According to optB86b-vdW, empressite (AgTe) has a lattice constant a of 19.959 Å, a lattice constant b of 8.932 Å and a lattice constant c of 4.630 Å. When it is measured, a = 20.1, b = 8.882, c = 4.614 Å (diffraction, on the paper's own axes).
According to RPBE, lanthanum orthophosphate [P2$_1$/c, monoclinic] has a lattice constant a of 6.585 Å, a lattice constant b of 7.250 Å, a lattice constant c of 8.424 Å and a cell angle β of 125.29 degrees. In the lab, LaPO4 (P21/c) shows a = 6.839, b = 7.075, c = 6.508 Å (monazite, P21/n setting, powder XRD, on the paper's own axes).
At the OFR2 level, CeRh$_3$ [Pm$\bar{3}$m, cubic] shows a lattice constant a of 4.010 Å. Measurements on it find a = 4.023 Å (diffraction).
According to DFT-PBE, szomolnokite (FeSO$_4$·H$_2$O) [C2/c, monoclinic] has a lattice constant a of 6.963 Å, a lattice constant b of 7.864 Å, a lattice constant c of 7.747 Å and a cell angle β of 115.00 degrees. Measurements on it find a = 7.04, b = 7.576, c = 7.745 Å (single crystal, 113 K, single-crystal XRD, on the paper's own axes).
According to BLYP, lanthanum rhodate [Pnma, orthorhombic] has a lattice constant a of 5.927 Å, a lattice constant b of 8.031 Å and a lattice constant c of 5.610 Å. As measured, it has a = 3.94 Å (perovskite type, on the paper's own axes).
At the revPBE level, Pd$_2$TiIn [Fm$\bar{3}$m, cubic] shows a lattice constant a of 6.496 Å. Experiment gives it a = 6.365 Å.
At the r2SCAN+D3 level, chalcopyrite cadmium silicon phosphide shows a lattice constant a of 5.668 Å and a lattice constant c of 10.424 Å. When CdSiP2 (I-42d) is measured, a = 5.678, c = 10.431 Å (chalcopyrite, 298 K).
At the revPBE level, Pb5S2I6 [C2/m] (remark: it relaxed far from the starting structure) shows a lattice constant a of 16.361 Å, a lattice constant b of 4.610 Å, a lattice constant c of 15.666 Å and a cell angle β of 100.29 degrees. Experiment gives Pb5S2I6 (C2/m) a = 14.338, b = 4.437, c = 14.552 Å (single crystal, single-crystal X-ray diffraction, on the paper's own axes).
According to DFT-PBE, Pb$_3$Bi$_2$S$_6$ [Cmcm, orthorhombic] has a lattice constant a of 4.126 Å, a lattice constant b of 13.637 Å and a lattice constant c of 20.897 Å. When it is measured, a = 4.09, b = 13.58, c = 20.51 Å (diffraction, on the paper's own axes).
At the r2SCAN+D4 level, CsLiSO4 [Pnma] shows a lattice constant a of 8.577 Å, a lattice constant b of 5.437 Å and a lattice constant c of 9.543 Å. Measurements on it find a = 8.809, b = 5.449, c = 9.444 Å (diffraction, on the paper's own axes).
According to AM05, Cr3Si [Pm-3n] has a lattice constant a of 4.461 Å. When it is measured, a = 4.56 Å.
According to RPBE, aluminium iodide [P2$_1$/c, monoclinic] (remark: it relaxed far from the starting structure) has a lattice constant a of 11.037 Å, a lattice constant b of 7.804 Å, a lattice constant c of 14.382 Å and a cell angle β of 110.28 degrees.
At the vdW-DF2 level, Cs2SO4 [Pnma] shows a lattice constant a of 8.367 Å, a lattice constant b of 6.388 Å and a lattice constant c of 11.183 Å. In experiments on it, a = 8.239, b = 6.256, c = 10.937 Å (diffraction, on the paper's own axes).
At the optB88-vdW level, calcium acetylide [I4/mmm, tetragonal] shows a lattice constant a of 3.849 Å and a lattice constant c of 6.370 Å. In the lab, CaC2 (I4/mmm) shows a = 3.89, c = 6.38 Å (I, tetragonal).
According to revPBE, NaCl-type sodium iodide has a lattice constant a of 6.683 Å. In the lab, NaI (Fm-3m) shows a = 6.46 Å (300 K).
At the B3LYP level, Na$_2$ZnGe$_2$Se$_6$ [I4/mcm, tetragonal] shows a lattice constant a of 8.130 Å and a lattice constant c of 19.370 Å. Experimentally, it has a = 7.757, c = 18.734 Å (293 K, diffraction).